Formula	Space group	System	Functional	Theoretical band gap [eV]	observed
monoclinic GeN2OSi	Cc, monoclinic	-	HSE06@PBE	5.2	-
rhombohedral ordered Sc0.5In0.5N	R-3m, rhombohedral	-	DFT-PBEsol	1.9	-
hexagonal indium monotelluride	P63/mmc, hexagonal	2D sheet, 1 layer thick	PBE+D3	1.6	InTe (P63/mmc): band gap = 1.8 eV (film, 2 layers, scanning tunnelling spectroscopy)
Hf2ZrSe6	P-31m	sheet, 2 layers	DFT (LDA)	0.2	-